Calculated properties

When monoclinic Cu₄Pd₁₁AgB₂ (Pm, monoclinic) (far pair) is calculated with r2SCAN+rVV10 (remark: doubtful: the cells may differ in a second way, such as a distortion that only some of them made, so their differences needn't come from the stated change), the N(E) within ~0.4 eV of EF is 0.398 states/eV per atom and the pairwise interaction energy ΔE_int (positive = repulsive) is -0.051 eV. We ran GFN1-xTB (tight binding) on a Cl substitutional on Se (site 1 of 2) in a sheet of Pt₃S₂Se₄ (1 in 12) and found that its calculated energy gap between occupied and unoccupied states is 0.000 eV. We ran PBEsol on triclinic InSeO₃F (P1̄, triclinic) and found that its lowest zone-center optical phonon frequency (negative if imaginary) is 64.67 cm^-1. When neutral S on the Cu site in orthorhombic SnCuMgS₄ (Imma, orthorhombic) (28-atom cell) is calculated with r2SCAN (remark: doubtful: the cell, or its vacuum, may be too small for this result), the N(E) within ~0.4 eV of EF is 0.417 states/eV per atom. When the (001) facet of tetragonal SnScTe (P4/nmm, tetragonal) (8.8 Å film) is calculated with PBEsol, the vacuum work function is 4.97 eV. We ran r2SCAN on orthorhombic Nb₂TiZrSi₈ (C222, orthorhombic) and found that its density ρ is 5.109 g/cc, its average nearest-neighbor distance is 2.557 Å, its a is 8.425 Å, its lattice parameter b is 8.684 Å, its unit-cell parameter c is 4.883 Å and its average distance d_avg from Ti to the 14 nearest atoms is 2.863 Å. When the (100) facet of tetragonal Zn₂AuMn (I4̄m2, tetragonal) (6.0 Å film) is calculated with HSE12s, the net spin moment is 1.20 μB/atom. We ran rev-vdW-DF2 on tetragonal NiPdGe (P4/nmm, tetragonal) and found that its N(E) within ~0.4 eV of EF is 0.243 states/eV per atom. When Pb substituting for Ga (site 1 of 5) in In3Ga5Sb8 (P3m1) (1 in 15) is calculated with HSE06, the calculated energy gap between occupied and unoccupied states is 0.000 eV. When the (112̄0) facet of rhombohedral copper indium disulfide (CuInS₂) (R3m, rhombohedral) (7.8 Å film) is calculated with N12-SX, the calculated energy band gap is 1.31 eV. Experimentally, bulk CuInS2 (I-42d) has a band gap of 1.5 eV (optical absorption and thermoreflectance). We ran HSE06 on orthorhombic PdSr₂Ba₃ (Immm, orthorhombic) (remark: doubtful: it includes the strain energy of another functional's geometry) and found that its heat of formation is -0.26 eV per atom. We ran AM05 on the (100) facet of orthorhombic ordered Sb₂Se₀.₅Te₂.₅ (Imm2, orthorhombic) (8.7 Å film) and found that its vacuum work function is 4.07 eV. When monoclinic Al₃GaP₃Sb (Cm, monoclinic) is calculated with r2SCAN, the a is 6.879 Å, the lattice parameter b is 3.973 Å, the unit-cell parameter c is 13.16 Å, the density ρ is 3.373 g/cc, the average nearest-neighbor distance is 2.404 Å and the average distance d_avg from Sb to the 4 nearest atoms is 2.581 Å. When C substituting for N in Zr2VPdN (P4/mmm) (1 in 6) is calculated with PBEsol (remark: doubtful), the substitution energy is 2.24 eV. We ran PBEsol on a Cu substitutional on Zn (site 4 of 4) in trigonal Zn₄Mg₄S₅Se₃ (P3m1, trigonal) (1 in 12) and found that its substitution energy is 1.60 eV. We ran r2SCAN on the (001) facet of orthorhombic Al₈Ir₂W (Immm, orthorhombic) (5.5 Å film) and found that its surface energy is 2.02 J m⁻². We ran r2SCAN on the (100) facet of orthorhombic copper germanium sulphide (Cu₂GeS₃) (Imm2, orthorhombic) (9.4 Å film) and found that its average nearest-neighbor distance is 2.222 Å, its extent of the slab's atomic coordinates along the surface normal is 8.111 Å and its min. internuclear distance is 2.170 Å. When orthorhombic Al₅NiPt₄ (Cmmm, orthorhombic) is calculated with PBEsol+DMFT, the long-time d-shell moment in the paramagnet (maximum over sites) is 0.042 Bohr magnetons, the largest unscreened (instantaneous) d-shell local moment is 0.927 Bohr magnetons and the mass enhancement m*/m is 1.040. We ran vdW-DF-C09 on neutral Al on the Rh site (site 1 of 2) in orthorhombic Al₄CuRh₃ (Pmmm, orthorhombic) (32-atom cell, from the pure elements) (remark: doubtful: it includes the strain energy of another functional's geometry) and found that its E_f is 2.41 eV. When tetragonal Co₂BaGe₂ (I4/mmm, tetragonal) is calculated with HSE06, the N(E) within ~0.4 eV of EF is 0.219 states/eV per atom. We ran r2SCAN on neutral In on the As site (site 2 of 4) in trigonal AlIn₅As₄Sb₂ (P3m1, trigonal) (36-atom cell) and found that its average outward relaxation of the first-neighbor shell around the defect is 0.137 Å and its maximum host-atom displacement Δr_max is 0.173 Å. We ran HSE06 on a Bi substitutional on Si (site 4 of 7) in monoclinic Si₇C₃ (Cm, monoclinic) (1 in 21) and found that its substitution energy is 2.24 eV. We ran SCAN+rVV10 on a Re substitutional on Zr in cubic zirconium pyrovanadate (ZrV₂O₇) (Pa3̄, cubic) (1 in 4) (remark: doubtful: it includes the strain energy of another functional's geometry) and found that its substitution energy is 7.62 eV. We ran HISS on the (112̄0) facet of trigonal ordered In₀.₇₅Al₀.₂₅As (P3m1, trigonal) (10.5 Å film) (remark: doubtful: it includes the strain energy of another functional's geometry) and found that its surface energy is 0.56 J m⁻².